crystal, symmetry, case, functional, remark, incompressibility [GPa], observed
PbTe, Fm-3m, constrained to the InTe lattice, LDA, -, 88, unstrained PbTe (Fm-3m): bulk modulus 40.1 GPa
TlAgCdS2, P2/c, -, PET-OMAD-S (machine-learned potential), -, 27, -
USb, Fm-3m, -, r²SCAN, doubtful, 56, bulk modulus 72.7 GPa (X-ray powder diffraction in a diamond-anvil cell)
Mg2MnAs2O8, P-1, -, PET-OMat-S (machine-learned potential), -, 69, -
Al4P2AsSb, P3m1, -, PET-OMat-S (machine-learned potential), -, 66, -
CrRh6Au, P4/mmm, -, PBEsol, -, 270, -
YNiO2, P4/mmm, constrained to the LaNiO2 lattice, r²SCAN, doubtful, 100, -
Y2PdZn, P4/mmm, -, r²SCAN, -, 77, -
K2HgSiSe4, I-42m, constrained to the K2HgGeSe4 lattice, PBEsol, -, 22, -
PdAg2Sn4, R-3m, -, PET-OMat-S (machine-learned potential), -, 56, -
Mo3NbAl2N2, P3m1, -, PET-MAD-S 1.6 (machine-learned potential), -, 187, -
Ti4AuAsC2, P-6m2, -, MACE-MPA-0 (machine-learned potential), -, 142, -
YZnIn2, P4/nmm, -, PET-OMAD-S (machine-learned potential), -, 58, -
LaMnSi2, Cmcm, -, PBEsol, -, 116, -
LuLiSn2, P4/nmm, -, PET-OMAD-S (machine-learned potential), -, 52, -
SnGe5N8, F-43m, -, PET-OMAD-S (machine-learned potential), -, 221, -